Computed values

Within r²SCAN, CaMnGe (P4/nmm) is found to have a volume per atom of 21.4 A^3/atom. Experiment gives it a volume of 21.68 Å³/atom (diffraction).
Within r²SCAN, MgPtAu4 (P-6) is found to have a volume per atom of 17.0 A^3/atom.
Within r²SCAN+U+rVV10, orthorhombic Cl6 Fe1 Mn1 Rb1 (No. 47) is found to have a volume per atom of 26.0 A^3/atom.
Within r²SCAN+U+rVV10, rhombohedral H6 Ni1 O6 Si1 (No. 146) is found to have a volume per atom of 6.8 A^3/atom.
low-temperature orthorhombic ammonia borane (borazane) was studied in r²SCAN+rVV10, where its volume per atom equals 7.6 A^3/atom. Measurements on it find a volume of 8.22 Å³/atom (200 K, diffraction).
Li3AlS3 (C2) was studied in r²SCAN, where its volume per atom equals 18.1 A^3/atom.
Within r²SCAN, trigonal Cr1 Fe1 S2 (No. 164) is found to have a volume per atom of 15.0 A^3/atom.
Hf5GaTe2 (I4/mcm) was studied in PBE, where its volume per atom equals 20.8 A^3/atom.
CoPO4·H2O (C2/c) (no spin) was studied in r²SCAN+U, where its volume per atom equals 8.5 A^3/atom.
Within r²SCAN, tetragonal Au1 Ga3 La1 (No. 107) is found to have a volume per atom of 20.5 A^3/atom.
RbOH·4H2O (Amm2) was studied in r²SCAN+rVV10, where its volume per atom equals 8.3 A^3/atom.
Within r²SCAN, RbFeVS4 (I-4) is found to have a volume per atom of 26.0 A^3/atom.
Within r²SCAN, MgCuAs (Cmcm) is found to have a volume per atom of 17.6 A^3/atom. When MgCuAs (P4/nmm) is measured, the volume is 16.31 Å³/atom (diffraction).
Within r²SCANh, B1 zinc(II) oxide is found to have a volume per atom of 9.6 A^3/atom. Measurements on ZnO (P63mc) find a volume of 11.90 Å³/atom (293 K, diffraction).
monoclinic (C$_4$H$_8$Se$_2$)(C$_2$I$_2$) (No. 12) was studied in r²SCAN+D4, where its volume per atom equals 16.0 A^3/atom.
monoclinic O7 Ti2 W1 (No. 11) was studied in r²SCAN+rVV10, where its volume per atom equals 11.7 A^3/atom.